1. Ta3VSe8 (space group P3m1, no. 156): PBEsol density of electronic states g(E) within roughly 0.4 eV on either side of the Fermi level 0.618 states/eV per atom, spin polarisation in the vicinity of the Fermi level -7.80 %, largest local magnetic moment (spin contribution) 0.810 μ_B
2. O3-NaCoO2 (space group R-3m), -3% uniaxial strain along [0001]: PBEsol lattice parameter a 2.907 angstrom, unit cell dimension c 14.92 angstrom, crystal density 5.196 g cm⁻³, average distance from each atom to its closest neighbor 2.014 angstrom, minimum first-shell distance around Na 2.282 angstrom, maximum distance from Na to its first-shell neighbors 2.282 angstrom; vs observed: unstrained NaCoO2 (rhombohedral, ABCABC oxygen packing, R-3m): a = 2.88, c = 15.58 Å (powder)
3. La2Ni2GaAs (space group Imm2), +1% biaxial strain in the (001) plane: PBEsol maximum distance from Ga to its first-shell neighbors 2.414 angstrom, strain perpendicular to the (001) plane -1.157 %
4. EuGa4 (space group I4/mmm, no. 139), +4.5% biaxial (001) strain at constant perpendicular cell length: LDA (VWN) net spin moment 1.38 μ_B/atom; vs observed: unstrained EuGa4 (BaAl4-type tetragonal, I4/mmm): saturation moment per atom = 1.4 μB (single crystal, in a saturating field, 2 K, isothermal magnetisation)
5. CdZnSSe (space group P3m1), -0.8% uniaxial strain along [0001]: LDA lowest optical phonon frequency at Γ (imaginary shown as negative) 43.22 1/cm
6. SiGe (space group Cm), +3% uniaxial strain along [100]: PBEsol E_strained − E_unstrained 9.944 meV/atom, axial stress under uniaxial loading (tensile positive) 4.572 GPa
7. L12 La3In: PBEsol density of electronic states g(E) within roughly 0.2 eV on either side of the Fermi level 1.308 states/eV per atom, VRH shear modulus G 21.42 GPa, Hill Young's modulus E_H 55.17 GPa, elastic modulus C11 63.55 GPa, elastic modulus C12 33.28 GPa, elastic modulus C44 27.03 GPa
8. Mg4ZrSnO8 (space group P2/m, no. 10), (001) biaxial strain, ε = +3%: PBEsol calculated lowest direct bandgap 3.146 eV
9. α-LiAlO2 (space group R-3m), +0.75% biaxial strain in the (0001) plane: HSE06@PBE calculated VBM–CBM gap 8.10 eV
10. ordered Zr0.5Ti0.5Si (space group Pmn21, no. 31): PET-OMAD-S (machine-learned potential) lowest optical phonon frequency at Γ (imaginary shown as negative) 154.3 1/cm
11. NiZn5O6 (space group P3m1, no. 156), (0001) biaxial strain, ε = +1%: rigid-ion Morse (force field) E_strained − E_unstrained 1.239 meV/atom, ⟨σ_∥⟩ (tension positive) 1.657 GPa
12. NdFe4Co5Si4 (space group I4/mcm, no. 140): PBE lattice parameter a 7.821 angstrom, unit cell dimension c 11.38 angstrom